* V3W (Fm-3m): DFT (PBEsol) density 10.26 g/cm³, avg. NN distance rNN 2.606 Å, a-axis lattice constant 6.018 Å, mean separation ⟨d⟩ between vanadium and its 8 closest neighbors 2.606 Å, mean separation ⟨d⟩ between tungsten and its 8 closest neighbors 2.606 Å
* C49 HfSi2 (Cmcm): DFT (PBEsol) density 8.172 g/cm³, avg. NN distance rNN 2.554 Å, a-axis lattice constant 3.653 Å, lattice parameter b 14.36 Å, c-axis lattice parameter 3.637 Å, mean Hf-site bond distance (CN = 10) 2.764 Å [expt.: density = 7.97 g/cm³ (C49), a = 3.672, b = 14.57, c = 3.641 Å (diffraction, on the paper's own axes)]
* MoW2 (Immm): r2SCAN meta-GGA density 15.80 g/cm³, avg. NN distance rNN 2.641 Å, a-axis lattice constant 2.656 Å, lattice parameter b 4.614 Å, c-axis lattice parameter 7.954 Å, mean W-site bond distance (CN = 12) 2.866 Å
* N2TaW (Imm2): DFT (PBEsol) density 15.79 g/cm³, avg. NN distance rNN 2.186 Å, a-axis lattice constant 2.895 Å, lattice parameter b 5.717 Å, c-axis lattice parameter 4.992 Å, mean W-site bond distance (CN = 6) 2.198 Å
* defect chalcopyrite Al2HgSe4: DFT (PBEsol) density 5.339 g/cm³, avg. NN distance rNN 2.444 Å, a-axis lattice constant 5.737 Å, c-axis lattice parameter 10.78 Å, mean Hg-site bond distance (CN = 4) 2.658 Å [expt.: a = 5.71 Å; Al2HgSe4 (spinel, Fd-3m): density = 6.06 g/cm³ (metastable high-pressure phase, X-ray density)]
* rock-salt strontium telluride (Fm-3m), +1.6% biaxial strain in the (001) plane: DFT (PBEsol) density 4.804 g/cm³, avg. NN distance rNN 3.295 Å, shortest Te–neighbor distance in the first coordination shell 3.295 Å, longest center-to-vertex distance in the Te coordination polyhedron 3.360 Å, relative change in the (001) interplanar spacing -0.384 % [expt.: unstrained SrTe (rock-salt, Fm-3m): density = 4.83 g/cm³]
* TiTaN (P3m1): DFT (PBEsol) density 10.68 g/cm³, avg. NN distance rNN 2.107 Å, a-axis lattice constant 3.015 Å, c-axis lattice parameter 4.797 Å, mean Ta-site bond distance (CN = 3) 2.158 Å
* Ba4Te3Se (Pm-3m): DFT (PBEsol) density 5.209 g/cm³, avg. NN distance rNN 3.428 Å, a-axis lattice constant 6.856 Å, mean separation ⟨d⟩ between selenium and its 6 closest neighbors 3.428 Å, mean separation ⟨d⟩ between tellurium and its 6 closest neighbors 3.428 Å
* CNb2Si (P-6m2): DFT (PBEsol) density 6.893 g/cm³, avg. NN distance rNN 2.354 Å, a-axis lattice constant 2.998 Å, c-axis lattice parameter 6.992 Å, mean Nb-site bond distance (CN = 3) 2.237 Å
* half-Heusler lithium zinc arsenide (F-43m), -2% biaxial strain in the (001) plane: DFT (PBEsol) density 4.938 g/cm³, avg. NN distance rNN 2.525 Å, shortest As–neighbor distance in the first coordination shell 2.525 Å, longest center-to-vertex distance in the As coordination polyhedron 2.525 Å, relative change in the (001) interplanar spacing 1.322 % [expt.: unstrained LiZnAs (zincblende, F-43m): density = 4.58 g/cm³]
* AuCuAl (F-43m): DFT (PBEsol) density 9.743 g/cm³, avg. NN distance rNN 2.515 Å, a-axis lattice constant 5.809 Å, mean Au-site bond distance (CN = 4) 2.515 Å
* Ag2AuSn (P3m1): r2SCAN meta-GGA density 11.30 g/cm³, avg. NN distance rNN 2.898 Å, a-axis lattice constant 3.087 Å, c-axis lattice parameter 9.468 Å, mean Sn-site bond distance (CN = 12) 3.074 Å